Simulation summary

In the lab, MnPd (CuAuI type, P4/mmm) shows an ordered moment of 4.4 μB (for Mn, 298 K, neutron diffraction). At the DFT-PBE level, L10 MnPd (P4/mmm) shows a largest atomic moment of 3.78 μB, a magnetisation of 0.00 T, a size of the spin polarisation at Fermi level of 0.0 % and a lead of parallel spins over the best other order of -267 meV per magnetic atom.
At the r2SCAN+rVV10 level, ordered NpBr₀.₅Cl₃.₅ (P1) shows a largest atomic moment of 2.90 μB, a magnetisation of 0.27 T and a lead of parallel spins over the best other order of 2 meV per magnetic atom.
According to DFT-r2SCAN, Al4 Eu1 Re2 (I4/mmm) has a largest atomic moment of 6.69 μB, a magnetisation of 0.69 T, a size of the spin polarisation at Fermi level of 29 % and a lead of parallel spins over the best other order of 36 meV per magnetic atom.
At the DFT-r2SCAN level, Sr2NiRuO6 (Fm-3m) shows a largest atomic moment of 1.50 μB, a magnetisation of 0.39 T, a size of the spin polarisation at Fermi level of 100 % and a lead of parallel spins over the best other order of 23 meV per magnetic atom.
At the DFT-r2SCAN level, LaI (R-3m) shows a largest atomic moment of 0.32 μB, a magnetisation of 0.12 T, a size of the spin polarisation at Fermi level of 55 % and a lead of parallel spins over the best other order of 0.0 meV per magnetic atom.
At the DFT-PBE level, Zr2Fe3Si (P63/mmc) shows a largest atomic moment of 1.65 μB, a magnetisation of 0.53 T, a size of the spin polarisation at Fermi level of 7 % and a lead of parallel spins over the best other order of 5 meV per magnetic atom.
According to r2SCAN+rVV10, RbCu2F6 (I41/amd) has a largest atomic moment of 0.98 μB, a magnetisation of 0.00 T, a size of the spin polarisation at Fermi level of 0.0 % and a lead of parallel spins over the best other order of -40 meV per magnetic atom.
According to r2SCAN+U, Au1 Cl6 Cr1 Cs2 (I4/mmm) has a largest atomic moment of 2.83 μB, a magnetisation of 0.00 T and a lead of parallel spins over the best other order of -16 meV per magnetic atom.
As measured, MnO2 (P42/mnm) has an ordered moment of 2.34 μB (rutile, for Mn, neutron scattering). According to r2SCAN+U, β-MnO2 (P42/mnm) has a largest atomic moment of 2.52 μB, a magnetisation of 0.00 T and a lead of parallel spins over the best other order of -30.4 meV per magnetic atom.
According to DFT-r2SCAN, B1 Co2 Ni2 (Ibam) has a largest atomic moment of 1.68 μB, a magnetisation of 0.98 T, a size of the spin polarisation at Fermi level of 45 % and a lead of parallel spins over the best other order of 12.8 meV per magnetic atom.
At the DFT-r2SCAN level, LaNb2O6 (Pmma) (remark: the magnetic order is undecided) shows a largest atomic moment of 0.10 μB, a magnetisation of 0.04 T, a size of the spin polarisation at Fermi level of 51 % and a lead of parallel spins over the best other order of 1 meV per magnetic atom.
According to r2SCAN+rVV10, Bi1 Cl1 Eu2 O4 (P4mm) (remark: the magnetic order is undecided) has a largest atomic moment of 6.01 μB, a magnetisation of 1.04 T, a size of the spin polarisation at Fermi level of 100 % and a lead of parallel spins over the best other order of 0.0 meV per magnetic atom.
At the r2SCAN+U level, Cs5Co2F12 (P2/m) (remark: the magnetic order is undecided) shows a largest atomic moment of 3.12 μB, a magnetisation of 0.15 T and a lead of parallel spins over the best other order of 0.0 meV per magnetic atom.
At the DFT-r2SCAN level, Ag1 F11 Na1 Zr2 (C2/m) shows a largest atomic moment of 0.63 μB.
According to r2SCAN+rVV10, Al1 Mn2 Na1 O6 (C2/m) (remark: the magnetic order is undecided) has a largest atomic moment of 2.54 μB, a magnetisation of 0.61 T and a lead of parallel spins over the best other order of 0.0 meV per magnetic atom.
At the DFT-r2SCAN level, Ag2 Ni15 Y2 (R3̄m) shows a largest atomic moment of 0.55 μB, a magnetisation of 0.33 T, a size of the spin polarisation at Fermi level of 70 % and a lead of parallel spins over the best other order of 26 meV per magnetic atom.